Computed values

We ran DFT-r2SCAN on Al₃Ge (Pm3̄m) and found that its cell volume per atom is 16.5 Å^3/atom.
When Heusler SnZrCo₂ (Fm3̄m) is calculated with DFT-r2SCAN, the cell volume per atom is 15.3 Å^3/atom. In experiments on it, the volume is 15.13 Å³/atom (diffraction).
We ran DFT-HSE06 on BN (F4̄3m) and found that its cell volume per atom is 5.8 Å^3/atom. Measurements on it find a volume of 5.91 Å³/atom (diffraction).
We ran DFT-r2SCAN on ordered Mg₀.₇₅Cd₀.₁₂₅Zn₀.₁₂₅O (P4/mmm) and found that its cell volume per atom is 10.0 Å^3/atom.
When cubic HfO₂ is calculated with r²SCAN+rVV10, the cell volume per atom is 10.7 Å^3/atom. In the lab, HfO2 (Fm-3m) shows a volume of 11.15 Å³/atom (diffraction).
We ran DFT-r2SCAN on α-Ge₃N₄ and found that its cell volume per atom is 12.5 Å^3/atom.
When SiC₂N₆H₁₂F₆ (C2/m) is calculated with r²SCAN+D4, the cell volume per atom is 9.0 Å^3/atom. Measurements on it find a volume of 9.50 Å³/atom (293 K, diffraction).
We ran DFT-r2SCAN on Rh₃Tm₂Li (P3̄m1) and found that its cell volume per atom is 16.9 Å^3/atom.
When CuHf₃Si₃ (C2/m) is calculated with DFT-r2SCAN, the cell volume per atom is 16.1 Å^3/atom.
When NiNa₂O₂ (Cmc2₁) is calculated with r²SCAN+U+rVV10, the cell volume per atom is 11.5 Å^3/atom. As measured, NiNa2O2 (Cmc21) has a volume of 11.84 Å³/atom (diffraction).
When GaGeSbO6 (P42nm) is calculated with r²SCAN+U, the cell volume per atom is 10.2 Å^3/atom.
We ran r²SCAN+rVV10 on ordered Mg₀.₅Cd₀.₂₅Zn₀.₂₅S (I4̄2m) and found that its cell volume per atom is 22.2 Å^3/atom.
When SbAsSe₃ (Pnma) is calculated with r²SCAN+rVV10, the cell volume per atom is 25.8 Å^3/atom.
When BaGa2H2 (P-3m1) is calculated with DFT-r2SCAN, the cell volume per atom is 17.5 Å^3/atom. Experiment gives it a volume of 17.40 Å³/atom (diffraction).
We ran DFT-r2SCAN on AlInSrTe₄ (P4/nbm) and found that its cell volume per atom is 35.8 Å^3/atom.
We ran DFT-r2SCAN on Zn₃Ag₂Ba (P6/mmm) and found that its cell volume per atom is 21.1 Å^3/atom.